Simulation summary

compound  symmetry  case  theory  remark  volume [Å³/atom]  measured
rhombohedral AlIn2N4Sc  No. 166  (0001)-plane biaxial strain: +3.6%  PET-OMat-S (machine-learned potential)  -  12  -
trigonal potassium hexafluorobismuthate  No. 149  -  PET-MAD-S 1.6 (machine-learned potential)  -  20  KBiF6 (P-4c2): volume 17.33 Å³/atom (diffraction)
monoclinic O8SSeW2  No. 8  -  PET-OMAD-S (machine-learned potential)  -  13  -
SrCaAuAs  F-43m  -  PBEsol  -  25  -
rhombohedral As4GaPSb4  No. 160  -  PBEsol  -  30  -
Mg2Pt6C  Fm-3m  -  LDA  -  14  -
tetragonal silica  No. 122  -  r2SCAN  -  15  SiO2 (P3221): volume 13.03 Å³/atom (diffraction)
hexagonal ReSiTa  No. 189  -  TPSS  -  15  -
tetragonal FNa3O4  No. 139  -  r2SCAN  -  12  -
Ni5Al3  Cmmm  -1% biaxial strain in the (100) plane  HSE06  -  11  -
Mg2CdO3  Immm  -  OFR2  -  11  -
orthorhombic LaPd4Pt  No. 65  -  HSE12s+SOC  -  18  -
monoclinic GeHgNa2SSe3  No. 8  -  r2SCAN  -  26  -
tetragonal dimanganese phosphide  No. 140  -  PET-OMAD-S (machine-learned potential)  -  10  Mn2P (P-62m): volume 12.26 Å³/atom (diffraction)
rhombohedral BiCd4P2Rb  No. 166  -  r2SCAN  -  28  -
cubic ORb6Te2  No. 225  -  r2SCAN+D3(BJ)-ATM  -  37  -
HgPtCl6  C2/m  -3% uniaxial strain along [001]  r2SCAN+D3(BJ)  -  24  -
α-zinc pyrovanadate  -  -1.5% uniaxial strain parallel to [001]  MS-PBEl  doubtful: the cell may not be fully relaxed  14  unstrained Zn2V2O7 (C2/m): volume 12.71 Å³/atom (diffraction)
rhombohedral BiNa2O6Ta  No. 146  (10-10)-plane biaxial strain: +0.8%  r2SCAN  -  13  -
cubic NbRh4Sc  No. 216  -  PBEsol  -  16  -
Cd4HgS3Te2  R3m  -  PBEsol+D3(BJ)  -  28  -
rhombohedral BiSbZr2  No. 160  -0.75% uniaxial strain parallel to [0001]  PET-MAD-S 1.6 (machine-learned potential)  -  26  -
cubic Cs2HgSe  No. 225  -  PBEsol  -  38  -
orthorhombic BrCs2I3Pb  No. 71  (001)-plane biaxial strain: +0.8%  SevenNet-l3i5+D3(BJ) (machine-learned potential)  -  51  -